{"compound": "MnNiP₂S₆", "space_group": "C2", "system": "-2.4% biaxial strain in the (001) plane", "method": "rev-vdW-DF2", "calculated band gap [eV]": 0.18}
{"compound": "rock-salt PbS", "method": "GGA-PBE", "Poisson's ratio (Hill average)": 0.260, "longitudinal speed of sound in a polycrystal [km/s]": 3.570, "transverse speed of sound in a polycrystal [km/s]": 2.034, "elastic Debye temperature [K]": 224.1, "measured": "Poisson's ratio = 0.27 (polycrystal), longitudinal speed of sound = 3.45 km/s (300 K, ultrasonic pulse-echo), transverse speed of sound = 2.049 km/s (295 K, Voigt-Reuss-Hill average of measured elastic constants), Debye temperature = 229 K (rock salt, 300 K)"}
{"compound": "Ru2RhCo", "space_group": "P2/m", "system": "+3.38% shear strain between [100] and [010]", "method": "DFT-LDA", "density of states within about 0.2 eV of the Fermi level [states/eV per atom]": 1.135, "mean Fermi velocity [10⁵ m/s]": 4.590, "energy relative to the unstrained cell [meV/atom]": 9.442, "shear stress [GPa]": 7.212}
{"compound": "FeCo₃", "space_group": "Pm3̄m", "method": "GGA-PBE", "density of states at the Fermi level [states/eV per atom]": 0.874, "mean Fermi velocity [10⁵ m/s]": 3.543, "spin polarisation near the Fermi level [%]": -65.81, "largest spin moment on one atom [μB]": 2.322}
{"compound": "K₂TaNbO₆", "space_group": "Pmm2", "method": "WC", "remark": "doubtful", "hole mass (harmonic mean over directions) [m_e]": 1.465}
{"compound": "Y₆ScInN₈", "space_group": "P2/m", "system": "-0.5% biaxial strain in the (001) plane", "method": "PBE+rVV10L", "calculated band gap [eV]": 0.50}
{"compound": "spinel MgAl₂S₄", "method": "WC", "calculated band gap [eV]": 2.43, "measured": "MgAl2S4 (Pnma): band gap = 4.33 eV (single crystal, 13 K, optical absorption)"}
{"compound": "Nb₂Se₂STe", "system": "2D slab, -1% uniaxial strain in its plane, at right angles to a shortest lattice vector", "method": "GGA-PBE", "remark": "doubtful", "work function [eV]": 5.22}
{"compound": "NbW2CN2", "space_group": "P-6m2", "system": "-2.4% biaxial strain in the (0001) plane", "method": "GGA-PBEsol", "volume [Å³/atom]": 9.9}
{"compound": "NdVO₃", "space_group": "Pm3̄m", "method": "GGA-PBEsol", "volume [Å³/atom]": 11.0, "measured": "volume = 11.77 Å³/atom (diffraction)"}
{"compound": "ZrTiSe₄", "space_group": "P2/m", "system": "+1.5% biaxial strain in the (100) plane", "method": "r2SCAN+D3(BJ)", "lattice constant a [Å]": 6.035, "lattice constant b [Å]": 3.725, "lattice constant c [Å]": 6.456, "density [g/cm³]": 5.205, "mean distance to the nearest neighbour [Å]": 2.601, "shortest distance from Ti to its first shell of neighbours [Å]": 2.584}
{"compound": "Mn₂CoNi", "space_group": "P4/mmm", "method": "MACE-MPA-0 (machine-learned potential)", "lowest optical phonon at the zone centre (negative if imaginary) [cm⁻¹]": 177.3}
{"compound": "AgTe", "space_group": "F4̄3m", "method": "PET-OMat-S (machine-learned potential)", "volume [Å³/atom]": 31.8, "measured": "AgTe (Pnma): volume = 25.74 Å³/atom (diffraction)"}
{"compound": "Al₂AsSb", "space_group": "R3m", "system": "+2.4% biaxial strain in the (10-10) plane", "method": "SevenNet-0 (machine-learned potential)", "energy relative to the unstrained cell [meV/atom]": 8.215, "mean in-plane stress, positive in tension [GPa]": 2.047}
{"compound": "Sn₂SSe", "space_group": "Fd3̄m", "method": "PET-OMat-S (machine-learned potential)", "formation energy [eV/atom]": -0.43}
{"compound": "Ag₈Cu₇Al", "space_group": "P3m1", "system": "+1.5% uniaxial strain along [11-20]", "method": "GGA-PBE", "energy relative to the unstrained cell [meV/atom]": 0.571, "uniaxial stress, positive in tension [GPa]": 0.940}
{"compound": "ScGaN₂", "space_group": "R3̄m", "system": "on the lattice of InGaN2", "method": "GW (G0W0 from PBE)", "calculated band gap [eV]": 2.53}
{"compound": "Cs₃ZnCl₅", "space_group": "I4/mcm", "system": "+3% uniaxial strain along [110]", "method": "GGA-PBEsol", "mean transverse strain [%]": -0.669}
{"compound": "SrPbPBr", "space_group": "Pmm2", "method": "LAK", "remark": "doubtful", "mean electron effective mass [m_e]": 0.75}
{"compound": "Li₂TaNbO₆", "space_group": "R3̄", "system": "+1.2% biaxial strain in the (0001) plane", "method": "PET-OMAD-S (machine-learned potential)", "volume [Å³/atom]": 10.7}
{"compound": "In₅P₃As₂", "space_group": "I4̄m2", "method": "GGA-PBE", "volume [Å³/atom]": 27.7}
{"compound": "InBSb₂", "space_group": "P3m1", "method": "GGA-PBE", "density [g/cm³]": 5.784, "mean distance to the nearest neighbour [Å]": 2.458, "lattice constant a [Å]": 4.118, "lattice constant c [Å]": 7.217, "mean distance from the B site to its 4 nearest neighbours [Å]": 2.429}
{"compound": "tetragonal BaFe₂As₂", "method": "GGA-PBE", "remark": "doubtful", "density of states within about 0.2 eV of the Fermi level [states/eV per atom]": 0.644}
{"compound": "PtRuGeSi", "space_group": "Pm", "method": "GGA-PBEsol", "volume [Å³/atom]": 14.6}